* Ti2Zn in I4/mmm, on the lattice of Hf2Zn: GGA-PBE mean ρ_0 × λ over crystal directions 12.57 10⁻¹⁶ Ω m², in-plane ρλ product 11.15 10⁻¹⁶ Ω m², out-of-plane (c-axis) ρλ product 16.89 10⁻¹⁶ Ω m², isotropic Poisson ratio (VRH) 0.172, longitudinal wave speed c_L in a polycrystal 4.433 km/s, transverse wave speed c_T in a polycrystalline solid 2.790 km/s
* Mg2TiGeO6 in R3, rhombohedral: SevenNet-0 (machine-learned potential) E_form -2.56 eV atom⁻¹
* SiGe in Pmc21, orthorhombic: SCAN V/N 21.3 Å³ per atom
* NaCuSe in P4/nmm, tetragonal, +2.4% uniaxial strain along [110]: GGA-PBEsol lattice parameter along the a axis 4.047 Å, unit-cell parameter c 6.765 Å, mass density 4.963 g/cm3, avg. NN distance r_NN 2.648 Å, smallest first-neighbour distance of selenium 2.511 Å, longest Se bond length in the first coordination shell 2.511 Å; vs measured: unstrained NaCuSe (P4/nmm): a = 4.1, c = 6.82 Å (diffraction)
* InGa2AlP4 in R3m, rhombohedral: GGA-PBE E_form -0.40 eV atom⁻¹
* MoCrO6 in Amm2, +3.6% biaxial strain in the (001) plane: r²SCAN effective mass of electrons 1.91 mₑ
* MnFe5Co in Cm, monoclinic, +1.5% biaxial strain in the (100) plane: GGA-PBE lattice parameter along the a axis 8.435 Å, unit cell dimension b 4.067 Å, unit-cell parameter c 4.784 Å, mass density 7.992 g/cm3, avg. NN distance r_NN 2.432 Å, smallest first-neighbour distance of cobalt 2.422 Å
* TiMoIrAg in Pmm2, orthorhombic: GGA-PBE (remark: without LO-TO splitting) top zone-centre optical mode 256 cm⁻¹
* VSnS3Se in P21/m, +1.5% uniaxial strain along [001]: DFT-LDA calculated band gap E_g 0.00 eV
* GaN, sheet: HSE calculated smallest valence-to-conduction band gap at the same k-point 3.702 eV
* In6AlAs4Sb3 in Imm2, orthorhombic, +0.5% biaxial strain in the (001) plane: SevenNet-l3i5+D3(BJ) (machine-learned potential) V/N 30.5 Å³ per atom
* LaGa6 in P4/nbm, tetragonal: GGA-PBEsol mass density 6.764 g/cm3, avg. NN distance r_NN 2.581 Å, lattice parameter along the a axis 5.976 Å, unit-cell parameter c 7.662 Å, mean distance between the Ga site and its first-shell neighbors 2.576 Å; vs measured: a = 6.094, c = 7.692 Å (Ga6Pu type)
* 1T-TaS2, -1% uniaxial strain along [1-100]: GGA-PBEsol density of electronic states g(E) within roughly 0.2 eV on either side of the Fermi level 0.457 states/eV per atom, average v_F 5.689 10⁵ m/s
* Ruddlesden-Popper Sr2TiO4 in I4/mmm: rigid-ion Morse (force field) lowest zone-center optical phonon frequency (negative if imaginary) 108.3 cm⁻¹
* CuAlSn in I4mm, tetragonal: GGA-PBEsol V/N 17.6 Å³ per atom
* Cd2MoSiO6 in Fm-3m, cubic: MACE-MPA-0 (machine-learned potential) modulus of rigidity (Hill average) 48.88 GPa, Young's modulus (Voigt–Reuss–Hill average) 135.4 GPa, c11 265.5 GPa, c12 161.9 GPa, c44 47.01 GPa, isotropic Poisson ratio (VRH) 0.385
* WTe2, sheet: DFT-LDA effective mass of electrons 0.32 mₑ
* inverse spinel MgGa2O4 in Imma, orthorhombic, -2.4% uniaxial strain along [010]: GGA-PBE effective mass of electrons 0.25 mₑ
* ZrCo6Ge3Si3 in P-6m2, hexagonal, -0.8% uniaxial strain along [1-100]: GGA-PBEsol density of electronic states g(E) within roughly 0.4 eV on either side of the Fermi level 0.688 states/eV per atom, strain energy per atom 0.811 meV atom⁻¹, σ_uniaxial (tensile > 0) -2.498 GPa
* RbKBrI in P4/mmm, +3.6% biaxial strain in the (001) plane: r²SCAN directional harmonic mean hole mass ⟨1/m_h*⟩⁻¹ 1.508 mₑ
* Ge2SiN4 in Cc, monoclinic: GGA-PBEsol effective mass of electrons 0.30 mₑ
* HfZrS2TeSe in Pm, monoclinic, -3.6% biaxial strain in the (001) plane, other dimensions held: HSE calculated band gap E_g 0.00 eV
* LaAlO3 in Imma, orthorhombic: r²SCAN+D4 calculated smallest valence-to-conduction band gap at the same k-point 4.317 eV; vs measured: LaAlO3 (R-3c): band gap = 5.6 eV (single crystal, optical measurement)
* SnGe in P63mc, hexagonal, -1.2% biaxial strain in the (11-20) plane: DFT-LDA strain energy per atom 2.956 meV atom⁻¹, mean biaxial stress (tension positive) -1.428 GPa
* NaLiTa2O6 in R3, rhombohedral, -3% uniaxial strain along [1-100]: MACE-MPA-0 (machine-learned potential) strain energy per atom 6.229 meV atom⁻¹, σ_uniaxial (tensile > 0) -5.773 GPa
* In5Al2N7 in C2, monoclinic, -0.8% biaxial strain in the (001) plane: rev-vdW-DF2 effective mass of electrons 0.09 mₑ
* Sc3Al2N5 in Immm, orthorhombic, +1% biaxial strain in the (001) plane: PET-OMat-S (machine-learned potential) V/N 10.6 Å³ per atom
* Hf3Ru2 in P63/m, hexagonal: r²SCAN calculated band gap E_g 0.00 eV
* CuBr, 2D sheet: DFT-LDA lowest zone-center optical phonon frequency (negative if imaginary) 60.60 cm⁻¹
* BaTiO3 in Pm, monoclinic, +0.5% biaxial strain in the (001) plane: GGA-PBEsol unit cell dimension b 3.988 Å, mass density 6.022 g/cm3; vs measured: unstrained BaTiO3 (P4mm): density = 6.02 g/cm³ (300 K)
* In2MnSnTe4 in I-42m, tetragonal, +0.8% biaxial strain in the (001) plane: GGA-PBEsol strain perpendicular to the (001) plane -0.583 %
* InN, +2% biaxial strain in the (0001) plane: GGA-PBEsol lowest zone-center optical phonon frequency (negative if imaginary) 88.07 cm⁻¹